Calculated properties

According to MS1, GaAl3As2Sb2 (space group P3m1, #156) has a cell volume per atom of 26 Å^3/atom.
According to r2SCAN, CaCdAg4S4 (space group C2/m, #12) has an E_f of -0.7 eV per atom.
According to PBEsol, Rb2LuScS4 (space group P-3m1, #164) has a compression modulus of 50 GPa.
According to HSE12s+SOC, Li2GaBS4 (space group I-4, #82) (on the lattice of Li2ScBS4) has a computed minimum direct band gap of 4.496 eV.
According to r2SCAN, SrAgPdGe2 (space group I-4m2, #119) has a (ρλ)_c of 10.42 10⁻¹⁶ Ω m².
At the PBEsol level, Sc2HfP2 (space group Immm, #71) shows a Debye temperature (elastic) of 341.8 K.
At the r2SCAN level, Cu2In (space group C2/c, #15) (+2.4% biaxial strain in the (010) plane) shows a d_max from In to its first coordination shell of 2.961 Å and a relative change in the (010) interplanar spacing of -2.533 %.
At the PBEsol level, Sc4Zr (space group I4/m) shows a bulk resistivity at room temperature of 69 micro-ohm cm.
At the PET-MAD-S 1.6+D3(BJ) (machine-learned potential) level, C2F6S (space group P21/m, #11) (at 3 GPa) (remark: without LO-TO splitting) shows a highest optical phonon frequency at Γ of 1808 cm-1.
According to PBEsol, YLu2TaO7 (space group Cmcm, #63) has a Debye temperature (elastic) of 476.2 K.
At the PBEsol level, Mg2Ge2PN3 (space group C2, #5) shows a transverse sound velocity vt of the polycrystalline aggregate of 3.746 km/s and a Debye temperature (elastic) of 519.6 K.
At the SOGGA level, KAgZn3S3O (space group Cm) (remark: doubtful: it includes the strain energy of another functional's geometry) shows a ΔH_mix relative to KAgZn3O4 (Cm) and KAgZn3S4 (Cm) of 35.14 meV per atom.
According to WC, RbKLi2S2 (space group P4mm, #99) has a cell volume per atom of 22 Å^3/atom.
According to HSE06, silver tetraiodozincate (space group I-4, #82) has a computed minimum direct band gap of 3.159 eV, an orientationally averaged effective hole mass (harmonic average) of 0.605 m0, a VRH shear modulus G of 6.51 GPa, a VRH Young's modulus of 16.75 GPa, an elastic stiffness coefficient c11 of 19.91 GPa and an elastic stiffness coefficient c12 of 12.67 GPa.
According to PET-OMAD-S (machine-learned potential), NaBeP (space group P-6m2, #187) has an E_f of -0.4 eV per atom.
According to r2SCAN+rVV10, MgZnCdSe2Te (space group Cm, #8) has a ΔH_mix relative to MgZn2Se2Te (P3m1) and MgCd2Se2Te (P3m1) of -0.051 meV per atom.
According to HSE06, monoclinic copper germanium sulfide (+1.5% biaxial strain in the (001) plane) has a computed energy gap of 1.3 eV. Measurements on unstrained Cu2GeS3 (Cc) find a band gap of 1.65 eV (powder, 295 K, quantum-efficiency edge).
According to MACE-MPA-0 (machine-learned potential), MgLi2SnS4 (space group I-42m, #121) has a VRH shear modulus G of 18.51 GPa, a VRH Young's modulus of 47.55 GPa, an elastic stiffness coefficient c11 of 53.76 GPa, an elastic stiffness coefficient c12 of 34.95 GPa, an elastic stiffness coefficient c13 of 27.81 GPa and an elastic stiffness coefficient c33 of 45.86 GPa.
At the r2SCAN level, anti-NiAs-type niobium nitride (+1.6% uniaxial strain along [0001]) (remark: without LO-TO splitting) shows a highest optical phonon frequency at Γ of 647 cm-1.
At the WC level, Ca2CuGa (space group Fm-3m) shows a cell volume per atom of 22 Å^3/atom.
According to PBEsol, Ca2AgSi (space group Fm-3m, #225) has a cell volume per atom of 23 Å^3/atom.
According to PBEsol, ordered BeSe0.5Te0.5 (space group I-42d, #122) has a static εr of 8.
At the r2SCAN level, Cu2ZnSiO4 (space group I-4, #82) shows a wavenumber of the lowest-lying optical phonon at the Brillouin zone centre (negative if imaginary) of -107.3 cm-1.
According to DD-r2SCANH, strontium peroxide (space group Immm, #71) (at 5 GPa) has a computed energy gap of 6.1 eV.